DFT results

Task: estimate the DFT-PBE result for Li₄NH (lithium nitride hydride) (I4₁/a).
Answer: computed minimum vertical band gap 2.371 eV

Q: What does PBE+D3(BJ) give for α-SnO (P4/nmm)?
A: The lowest optical phonon frequency at Γ (imaginary shown as negative) is 111.0 cm-1.

Q: What does DFT-PBE give for In₂GaAlO₆ (P-6m2) (at the lattice parameters of Sc₂GaAlO₆)?
A: The computed minimum vertical band gap is 2.298 eV.

Task: estimate the DFT (LDA) result for Tl₂TeCl₆ (Fm-3m) (under uniaxial strain of -1% in the [001] direction).
Answer: lowest optical phonon frequency at Γ (imaginary shown as negative) -46.59 cm-1

Q: What does GFN1-xTB (tight binding) give for Co₄GeSi₃ (R3) (biaxially strained by -0.75% in the (0001) plane)?
A: The strain energy per atom is 1.043 meV atom⁻¹ and the avg. in-plane stress (+ = tension) is -1.978 GPa.

Task: estimate the MEAM (force field) result for AlN (aluminum nitride) (Fm-3m).
Answer: G_VRH 214.8 GPa, Young's modulus (Voigt–Reuss–Hill average) 511.8 GPa, elastic constant C11 479.0 GPa, elastic constant C12 175.2 GPa, elastic constant C44 270.9 GPa and Poisson's ratio (Voigt–Reuss–Hill average) 0.191
In experiments on AlN (P63mc), the shear modulus is 130 GPa (polycrystal, ultrasonic), the Young's modulus is 340 GPa (ceramic, 98% AlN) and the Poisson's ratio is 0.24 (ceramic, 298 K, hot-pressed).

Q: What does HSE06@PBE give for Al₂AsSb (P3m1) (biaxially strained by -2% in the (0001) plane)?
A: The computed minimum vertical band gap is 1.060 eV.

Task: estimate the optB88-vdW result for NaLaTi₂O₆ (sodium lanthanum titanate) (P4/mmm).
Answer: V/N 11.8 Å^3/atom

Q: What does DFT (LDA) give for CdAs2O6 (P-31m) (-1.5% biaxial strain in the (0001) plane)?
A: The computed bandgap is 2.11 eV.

Task: estimate the DFT-PBE result for CuAsF₄ (Cmmm) (12 GPa).
Answer: magnetic moment per atom 0.04 μB per atom

Task: estimate the DFT (LDA) result for PbBi₂SnO₆ (R3) (biaxially strained by +2% in the (10-10) plane, cell otherwise fixed).
Answer: average nearest-neighbor distance 2.172 Å, shortest Sn–neighbor distance in the first coordination shell 2.069 Å and first-shell Sn bond distance (max.) 2.152 Å

Q: What does DFT-PBE give for Ca2HfVO6 (P4/mmm) (remark: doubtful)?
A: The magnetic moment per atom is 0.07 μB per atom.